First-principles data

Calculations on Fe3O2(O2)3 (R-3m, #166) (temperature: 1600) with PET-OMat, by heating in classical dynamics yield a temperature of the first symmetry change of the time-averaged structure in molecular dynamics with a universal interatomic potential of 250 K.

Calculations on barium disilicide (P4_332, #212) with r2SCAN meta-GGA yield a compression modulus of 57 GPa. In experiments on BaSi2 (Pnma), the bulk modulus is 27.94 GPa (powder, high-pressure X-ray diffraction).

With r2SCAN meta-GGA, we obtain for the (110) surface of Si(CN2)2 (Pn-3m) a surface energy of 0.99 J/m2.

With r2SCAN meta-GGA, we obtain for the Ir3Al (010) surface (Imm2, #44) a surface energy of 2.14 J/m2.

With r2SCAN meta-GGA, we obtain for Zr35Ti36IrAl36 (R-3m) a magnetic moment of 0.00 μ_B/atom.

Calculations on the VCr2C (041) surface (Cmcm, #63) (no spin) with r2SCAN meta-GGA yield a workfunction of 4.28 eV.

Calculations on the (010) surface of CaIrO3 (Pnma) with PET-MAD, on structures that it relaxed and DFT didn't (remark: on the O side of (010), O next to Ir, H to O) yield a machine-learned force field (MLFF) energy of side-by-side H2O dissociation products at MLFF-optimized geometries of -1.56 eV.

Calculations on Sr2ZnTeO6 (C2/m, #12) with HSE06 with spin-orbit coupling where it matters, at 300 K yield a density of states effective mass for electrons mde with the HSE06 hybrid functional of 0.35 mₑ.

With r2SCAN meta-GGA, we obtain for Lu8FeGe3O20 (P1, #1) a ΔEf of -3.07 eV per atom.

Calculations on MnNi2 (I4_1/amd, #141) with r2SCAN meta-GGA yield a degree of elongation of the equilibrium particle shape of 1, a flatness of the equilibrium crystal shape of 1.04, an area-weighted mean surface energy from the Wulff construction of 2.20 J/m2, an energy of formation of a 5 nm nanocrystal of 0.006 eV per atom and an equilibrium morphology sphericity of 0.96.

With r2SCAN meta-GGA, we obtain for Y3Fe4Al2 (P-1, #2) a density ρ of 5.60 g/cm^3, a ΔE vs. competing phases of 54 meV per atom, an E_coh of 4.41 eV per atom and an electronic density of states at the Fermi level N(EF) of 0.68 per eV per atom.

Calculations on the point defect P_i in Pd6Al5 (Immm, #71) with r2SCAN meta-GGA (remark: with the framework broken) yield a binding energy Eb of one inserted P atom of -0.48 eV.

Calculations on hexagonal gallium telluride (P6_3/mmc, #194) with HSE06 hybrid DFT yield a computed smallest valence-to-conduction band separation at the same k-point of 1.50 eV and a computed fundamental gap including spin–orbit effects of 0.81 eV. When GaTe (P63/mmc) is measured, the smallest direct gap is 1.45 eV (film, optical transmission).

Calculations on Ge on S's site in HgCd2S3 (Cc) with r2SCAN+rVV10, against HSE06's band edges yield a defect donor level below the conduction band edge of 0.51 eV, a defect acceptor level above the valence band edge of 1.24 eV and a trap depth of the deepest defect level, relative to the nearest band edge of 0.51 eV.

Calculations on the bismuth iridate (111) surface (Fd-3m, #227) with r2SCAN meta-GGA yield a r²SCAN ΔE_ads(H) of -1.42 eV.

Calculations on Ag3BiTe4 (C2/m) with r2SCAN+rVV10 yield an atomic volume of 29.2 A^3/atom.

With r2SCAN meta-GGA, we obtain for the (210) surface of VCoGe (Pnma) a workfunction of 4.78 eV.

Calculations on Mg2HgS3 (Cmc2_1, #36) with r2SCAN+rVV10 yield a modulus of elasticity in shear of 18 GPa and a tensile modulus of 49 GPa.

Calculations on Tb2Ir2Hg (Immm, #71) with r2SCAN meta-GGA (remark: 4f moments left out) yield a magnetic moment of 0.00 μ_B/atom.

Calculations on the (0001) surface of L11 NiCu (R-3m) with r2SCAN meta-GGA yield a DFT-r2SCAN H2O adsorption energy of -0.48 eV.

With r2SCAN+rVV10, we obtain for Ba3Fe2O6 (I4/mmm, #139) a compression modulus of 109 GPa.

With r2SCAN meta-GGA, we obtain for AsN9 (P2_1/c, #14) a compression modulus of 8 GPa.

With r2SCAN meta-GGA, we obtain for the (023) surface of Hf3Pd3Al2 (Cmcm) a workfunction of 3.83 eV.

With r2SCAN+U, we obtain for manganese(II) fluoride (Pbcn, #60) a computed band gap of 3.71 eV. As measured, MnF2 (rutile, P42/mnm) has a band gap of 9.0 eV.